Within r2SCAN+rVV10, scandium nickel fluoride (ScNiF<sub>6</sub>) [R-3] is found to have a max. atomic spin moment m<sub>s</sub> of 2.255 μ_B.
Within HSEsol, tin carbide (Sn<sub>11</sub>C) [P3m1] is found to have an electronic DOS in a window of about ±0.4 eV centered on the Fermi energy of 0.152 states/eV per atom.
Within hybrid DFT (HSE06), AsCu<sub>3</sub>S<sub>2</sub>Se<sub>2</sub> [C2] (remark: doubtful) is found to have a calculated minimum direct band gap of 0.787 eV.
platinum palladium selenide (PtPdSe<sub>4</sub>) [C2/m] ((100) plane strained biaxially by +0.75%) was studied in r2SCAN+D3(BJ), where its length of lattice vector a equals 11.83 Å, its unit-cell edge length b equals 3.772 Å, its lattice parameter c equals 6.532 Å, its mass density equals 8.430 g/cm^3, its mean NN distance equals 2.518 Å and its shortest Pt–neighbor distance in the first coordination shell equals 2.514 Å.
In experiments on CaMoO4 (I41/a), a = 5.227, c = 11.449 Å (scheelite, tetragonal, powder XRD) and the density is 4.23 g/cm³ (powellite, specific gravity of mineral). powellite (calcium molybdenum oxide) was studied in hybrid DFT (HSE06), where its length of lattice vector a equals 5.240 Å, its lattice parameter c equals 11.46 Å, its mass density equals 4.222 g/cm^3, its mean NN distance equals 1.879 Å, its shortest O–neighbor distance in the first coordination shell equals 1.762 Å and its longest O–X distance (X = first-shell neighbor) equals 1.762 Å.
Be3ZnSeTe3 [Pm] (+1% biaxial strain in the (100) plane) was studied in hybrid DFT (HSE06), where its volume per atom equals 23 Å3/atom.
Within DFT (PBEsol), Na2Li2ZrO4 [C2/m] is found to have a G<sub>VRH</sub> of 44.04 GPa, an aggregate Young's modulus Y (VRH) of 109.7 GPa, a ν<sub>H</sub> of 0.245, a longitudinal wave speed c<sub>L</sub> in a polycrystal of 6.289 km s⁻¹ and an aggregate shear-wave velocity V<sub>S</sub> of 3.655 km s⁻¹.
scandium zirconium magnesium nitride (ScZr<sub>2</sub>MgN) [P4/mmm] was studied in r2SCAN+D3(BJ)+SOC, where its volume per atom equals 18 Å3/atom.
Mn3HgS2Se2 [R3m] was studied in DFT (r2SCAN) (remark: not the ground state), where its max. atomic spin moment m<sub>s</sub> equals 4.545 μ_B.
AsBaFe<sub>2</sub>P [I4mm] (+0.75% uniaxial deformation along [100]) was studied in hybrid DFT (HSE06), where its calculated VBM–CBM gap equals 0.0 eV.
sodium titanium chromium telluride (Na<sub>2</sub>TiCrTe<sub>4</sub>) [P2/m] was studied in DFT (r2SCAN), where its d<sub>avg</sub> (Te site to first-shell neighbours) equals 2.947 Å.
Within DFT (r2SCAN), Sc<sub>2</sub>S<sub>3</sub> (discandium trisulfide) [P2<sub>1</sub>/m] is found to have a mean interatomic distance between sulfur and its 3 nearest neighbouring atoms of 2.554 Å.
When unstrained ThO2 (Fm-3m) is measured, the band gap is 5.75 eV. ThO2 [Fm-3m] (-0.75% uniaxial strain along [111]) was studied in hybrid DFT (HSE06), where its calculated VBM–CBM gap equals 6.2 eV.
Experimentally, ZnSe (P63mc) has a band gap of 2.8 eV (wurtzite, 0 K, direct). Within DD-r2SCANH, 2H-zinc monoselenide is found to have a calculated minimum direct band gap of 2.759 eV.
cesium sodium sulfide (CsNaS) [P-6m2] was studied in DFT (r2SCAN), where its length of lattice vector a equals 4.689 Å, its lattice parameter c equals 5.104 Å, its mass density equals 3.211 g/cm^3 and its mean NN distance equals 3.045 Å.
Within DFT (r2SCAN), Zn3Al [C2/m] (-2% biaxial strain in the (010) plane) is found to have an electronic DOS in a window of about ±0.2 eV centered on the Fermi energy of 0.259 states/eV per atom and an avg. Fermi velocity v<sub>F</sub> of 14.02 10⁵ m/s.
Within DFT (r2SCAN), InZn<sub>5</sub> intermetallic [P4/mmm] is found to have an electronic DOS in a window of about ±0.2 eV centered on the Fermi energy of 0.281 states/eV per atom.
Within optB88-vdW, Cd<sub>2</sub>Ir<sub>3</sub>MgRu<sub>3</sub>Ti<sub>3</sub> [Imm2] (remark: doubtful: it includes the strain energy of another functional's geometry) is found to have a ΔH<sub>mix</sub> relative to MgTiRuIr (F-43m) and CdTiRuIr (F-43m) of -4.672 meV atom⁻¹.
TaIr2Cu [I4/mmm] (+1.6% biaxial strain in the (001) plane) was studied in DFT (r2SCAN), where its lowest optical phonon frequency at Γ (imaginary shown as negative) equals 138.3 1/cm.
MoPt<sub>2</sub> intermetallic [Immm] was studied in PET-MAD-S 1.6 (machine-learned potential), where its lowest optical phonon frequency at Γ (imaginary shown as negative) equals 106.6 1/cm.
Within DFT (r2SCAN), Sr3Ga4 [Immm] is found to have a length of lattice vector a of 4.328 Å, a unit-cell edge length b of 4.786 Å, a lattice parameter c of 19.48 Å, a mass density of 4.459 g/cm^3 and a mean NN distance of 2.886 Å.
Ga5N3As2 [R3m] (at 2.5 GPa) was studied in r2SCAN+D4, where its volume per atom equals 15 Å3/atom.
Within DFT (r2SCAN), Na2SrSnS4 [I-42m] is found to have a static dielectric constant ε<sub>0</sub> of 16.
MoP<sub>4</sub> (molybdenum tetraphosphide) [C2/c] was studied in DFT (r2SCAN), where its formation enthalpy equals -0.4 eV atom⁻¹.